{"compound": "YAgAl", "space_group": "P6̄2m, No. 189", "method": "HSE", "calculated band gap Eg [eV]": 0.00}
{"compound": "Pd₃Co", "space_group": "P6₃/mmc, No. 194", "method": "LDA", "calculated band gap Eg [eV]": 0.00}
{"compound": "SnS₃", "space_group": "P2₁/m, No. 11", "system": "P = 1.5 GPa", "method": "LDA", "calculated band gap Eg [eV]": 0.00}
{"compound": "Al3BNP3", "space_group": "Cm", "method": "GGA-PBEsol", "remark": "doubtful: the gap is so narrow that the bands may be crossed or inverted", "calculated band gap Eg [eV]": 0.08}
{"compound": "zinc-blende beryllium telluride", "system": "+1.2% [110] uniaxial strain", "method": "M08-SO", "calculated band gap Eg [eV]": 4.21, "experiment": "unstrained BeTe (F-43m): band gap 2.8 eV"}
{"compound": "Ta₆Zr₆PdPt₃", "space_group": "R3, No. 146", "system": "in the Ta₆Nb₆PdPt₃ lattice", "method": "r²SCAN", "calculated band gap Eg [eV]": 0.00}
{"compound": "InB₃N₄", "space_group": "Amm2, No. 38", "system": "(010)-plane biaxial strain: +1.5%", "method": "LDA", "calculated band gap Eg [eV]": 0.65}
{"compound": "CeGa", "space_group": "R3̄m, No. 166", "method": "LDA", "calculated band gap Eg [eV]": 0.00}
{"compound": "Ba2GaNbO6", "space_group": "P4/mmm", "system": "-0.8% uniaxial strain along [100]", "method": "DD-RSH-CAM", "calculated band gap Eg [eV]": 3.09}
{"compound": "Sc₄P₃S", "space_group": "Cmmm, No. 65", "method": "r²SCAN+D3(BJ)-ATM", "calculated band gap Eg [eV]": 0.00}
{"compound": "ordered Mo₀.₅W₀.₅N₂", "space_group": "P6̄m2, No. 187", "system": "(112̄0)-plane biaxial strain: +1%", "method": "r²SCAN", "calculated band gap Eg [eV]": 1.12}
{"compound": "LaPtSbO₆", "space_group": "P3̄1m, No. 162", "method": "r²SCAN", "calculated band gap Eg [eV]": 1.30}
{"compound": "Au₇AgCuSn₃", "space_group": "Imm2, No. 44", "system": "+1.2% [010] uniaxial strain", "method": "GGA-PBEsol", "calculated band gap Eg [eV]": 0.00}
{"compound": "β-cristobalite silica", "space_group": "I4̄2d, No. 122", "system": "applied [100]–[001] shear of +6.75%", "method": "HSE", "calculated band gap Eg [eV]": 7.40, "experiment": "unstrained SiO2 (phase not stated): band gap 9.0 eV (300 K)"}
{"compound": "BaMg₂Si₂O₇", "space_group": "C2/c, No. 15", "method": "HSE", "calculated band gap Eg [eV]": 6.47}
{"compound": "SnCd₇Se₄Te₄", "space_group": "Pm, No. 6", "method": "HSE", "calculated band gap Eg [eV]": 0.00}
{"compound": "Xe (xenon)", "space_group": "P6₃/mmc, No. 194", "method": "DD-r²SCANH", "calculated band gap Eg [eV]": 10.01, "experiment": "Xe (Fm-3m): band gap 9.29 eV"}
{"compound": "ScMoN₂", "space_group": "R3̄m, No. 166", "method": "r²SCAN+rVV10", "calculated band gap Eg [eV]": 0.00}
{"compound": "PtTe2", "space_group": "P-3m1", "system": "+2% biaxial strain in the (0001) plane, other dimensions held", "method": "r²SCAN", "calculated band gap Eg [eV]": 0.00, "experiment": "PtTe2 (layered 1T, P-3m1): band gap 0.5 eV (monolayer, scanning tunneling spectroscopy)"}
{"compound": "IrPdNi₄Ge₄Si₂", "space_group": "I4mm, No. 107", "system": "(100)-plane biaxial strain: +2.4%", "method": "optB88-vdW", "calculated band gap Eg [eV]": 0.00}
{"compound": "ZnH₁₂TeO₉", "space_group": "R3, No. 146", "method": "evGW0@r²SCAN", "calculated band gap Eg [eV]": 6.90}
{"compound": "La₄Bi₃Te", "space_group": "Pmmm, No. 47", "method": "HSE", "calculated band gap Eg [eV]": 0.00}
{"compound": "MoTaS₄", "space_group": "P6̄m2, No. 187", "system": "-1.5% [0001] uniaxial strain", "method": "HSE", "calculated band gap Eg [eV]": 0.00}
{"compound": "TaMoSi₂C₄", "space_group": "P3m1, No. 156", "system": "P = 2 GPa", "method": "HSE", "calculated band gap Eg [eV]": 0.00}
{"compound": "Ti4AlN3", "space_group": "P63/mmc", "system": "+3.6% shear strain between [1-100] and [11-20]", "method": "HISS", "calculated band gap Eg [eV]": 0.00, "experiment": "unstrained Ti4AlN3 (P63/mmc): band gap 0 eV (a metal, no gap)"}
{"compound": "Pd₅SnTe₂", "space_group": "I4/mmm, No. 139", "system": "(001)-plane biaxial strain: +2%", "method": "HSE06+D3(BJ)", "calculated band gap Eg [eV]": 0.00}
{"compound": "Ta₂NbMo₅", "space_group": "I4/mmm, No. 139", "method": "r²SCAN+SOC", "calculated band gap Eg [eV]": 0.00}
{"compound": "Fe5Zn", "space_group": "Cmmm", "method": "HSE", "calculated band gap Eg [eV]": 0.00}
{"compound": "ZrPdGe", "space_group": "P6̄m2, No. 187", "method": "LDA", "calculated band gap Eg [eV]": 0.00}
{"compound": "K2Li2SrP2", "space_group": "R-3m", "system": "-3% biaxial strain in the (0001) plane, other dimensions held", "method": "HSE12s", "calculated band gap Eg [eV]": 0.00}
{"compound": "ordered Hg₀.₆Zn₀.₄Te", "space_group": "Cm, No. 8", "method": "r²SCAN", "calculated band gap Eg [eV]": 0.33}
{"compound": "CrAl", "space_group": "Fd3̄m, No. 227", "method": "evGW0@r²SCAN", "calculated band gap Eg [eV]": 1.16}